- LaO3 (space group Cmcm): r2SCAN and PBEsol static dielectric constant 22.3
- Cu2HgSiTeS3 (space group Cm): DFT (r2SCAN) static dielectric constant 15.6
- ordered Ba0.5Sr0.5MnO3 (space group P6_3/mmc): r2SCAN+U and HSE06 static dielectric constant 20.8
- Al3Te3I (space group Pnma): r2SCAN and r2SCAN+rVV10 static dielectric constant 7.5
- Hf3Lu4O12 (space group P-1): DFT (r2SCAN) static dielectric constant 17.9
- 6H-ZnS (space group P6_3mc): DFT (r2SCAN) static dielectric constant 8.5; vs expt.: ZnS (F-43m): static permittivity = 8.9 (300 K, oscillator fit to infrared reflectivity)
- GeSbF5 (space group P1): r2SCAN and r2SCAN+rVV10 static dielectric constant 12.4
- BaLiP (space group P6_3/mmc): r2SCAN and r2SCAN+rVV10 static dielectric constant 23.4
- Sb2TeSe2 (space group R3m): r2SCAN and r2SCAN+rVV10 static dielectric constant 128.0
- GeSbSe (space group C2/m): r2SCAN and r2SCAN+rVV10 static dielectric constant 15.0
- BaAg2GeSeS3 (space group P1): r2SCAN and r2SCAN+rVV10 static dielectric constant 11.6
- TlHPO3 (space group P2_1/c): DFT (r2SCAN) static dielectric constant 14.3
- KGdTe2 (space group R-3m): r2SCAN+rVV10 and PBEsol static dielectric constant 13.0
- CsLuW2O8 (space group P2/c): DFT (r2SCAN) static dielectric constant 15.5
- TbLiO2 (space group Pnma): DFT (r2SCAN) static dielectric constant 14.7
- BaLu6Ge7O24 (space group P21/m): DFT (r2SCAN) static dielectric constant 10.3